Calculated properties

Fe5Pd4Pt (P4/mmm)
functional: EAM (force field)
remark: without LO-TO splitting
top optical phonon: 242 cm⁻¹

MgCd2Te3 (P3m1)
functional: DFT-PBEsol
remark: without LO-TO splitting
top optical phonon: 256 cm⁻¹

Sn2Si3O10 (C2)
functional: MACE-MPA-0 (machine-learned potential)
remark: without LO-TO splitting
top optical phonon: 1038 cm⁻¹

SnSi3 (R3m), uniaxial ε_[11-20] = +1.5%, ε_⊥ = 0
functional: DFT-PBEsol
remark: without LO-TO splitting
top optical phonon: 459 cm⁻¹

Cd2LaSbO6 (R-3)
functional: MACE-MPA-0 (machine-learned potential)
remark: without LO-TO splitting
top optical phonon: 650 cm⁻¹

PtSO (R3m)
functional: PBE+D3(BJ)
remark: without LO-TO splitting
top optical phonon: 447 cm⁻¹

2H delafossite copper gallium oxide
functional: AM05
remark: without LO-TO splitting
top optical phonon: 741 cm⁻¹
lab value: CuGaO2 (rhombohedral delafossite, R-3m): highest zone-centre phonon = 729 cm⁻¹ (Raman spectroscopy)

rock salt potassium chloride
functional: optB88-vdW
remark: without LO-TO splitting
top optical phonon: 152 cm⁻¹
lab value: highest zone-centre phonon = 145.4 cm⁻¹

Zr2CN (P4/mmm), +1.5% equibiaxial strain in (100)
functional: DFT-PBE
remark: without LO-TO splitting
top optical phonon: 494 cm⁻¹

2H-silicon carbide (P63mc), -1.2% uniaxial strain parallel to [1-100]
functional: DFT-PBEsol
remark: without LO-TO splitting
top optical phonon: 830 cm⁻¹
lab value: unstrained SiC (3C (zinc blende), F-43m): highest zone-centre phonon = 797.5 cm⁻¹ (292 K, FTIR reflectance)

Fe3Co2 (C2/m)
functional: PET-OMat-S (machine-learned potential)
remark: without LO-TO splitting
top optical phonon: 293 cm⁻¹

HgBe2S3 (P63mc)
functional: RPBE
remark: doubtful; without LO-TO splitting
top optical phonon: 636 cm⁻¹

LiAg (Pm-3m), lattice fixed to that of ScAg
functional: DFT-PBE
remark: without LO-TO splitting
top optical phonon: 215 cm⁻¹

Li6O2ClBr (P4/mmm), -2% biaxial strain in the (001) plane
functional: DFT (LDA)
remark: without LO-TO splitting
top optical phonon: 619 cm⁻¹

CuS (P42/mmc), at 10 GPa
functional: DFT (LDA)
remark: without LO-TO splitting
top optical phonon: 407 cm⁻¹
lab value: CuS (hexagonal, P63/mmc): highest zone-centre phonon = 474 cm⁻¹ (film, Raman spectroscopy)

Mg3ZnO4 (Pm-3m), +2% equibiaxial strain in (001)
functional: DFT-PBE
remark: without LO-TO splitting
top optical phonon: 525 cm⁻¹

InTe (indium monotelluride) (C2/m)
functional: PBE+D3(BJ)
remark: without LO-TO splitting
top optical phonon: 183 cm⁻¹

Al2PAs (P3m1), +2% equibiaxial strain in (0001), other strain components zero
functional: DFT (LDA)
remark: without LO-TO splitting
top optical phonon: 449 cm⁻¹

MoSeTe (R3m)
functional: r²SCAN+D3(BJ)-ATM
remark: without LO-TO splitting
top optical phonon: 323 cm⁻¹

hexagonal tungsten carbide (P-6m2), -1.5% equibiaxial strain in (0001)
functional: DFT-PBEsol
remark: without LO-TO splitting
top optical phonon: 639 cm⁻¹

L12 Ni3Ge (Pm-3m), at 4 GPa
functional: AM05
remark: without LO-TO splitting
top optical phonon: 344 cm⁻¹

TaNiAl2 (I4/mmm)
functional: PET-OMat-S (machine-learned potential)
remark: without LO-TO splitting
top optical phonon: 314 cm⁻¹

BaSrTi2O6 (BST50) (P4mm), uniaxial ε_[100] = +2.4%, ε_⊥ = 0
functional: PET-OMAD-S (machine-learned potential)
remark: without LO-TO splitting
top optical phonon: 744 cm⁻¹

PdFe (R-3m)
functional: EAM (force field)
remark: without LO-TO splitting
top optical phonon: 245 cm⁻¹